{"compound": "TaPd2", "space_group": "Immm", "method": "rev-vdW-DF2", "volume per atom [Å³/atom]": 15.7, "measured": "volume = 15.36 Å³/atom (diffraction)"}
{"compound": "C15 ZrZn2", "space_group": "Fd-3m", "method": "WC", "volume per atom [Å³/atom]": 16.0, "measured": "volume = 16.86 Å³/atom (diffraction)"}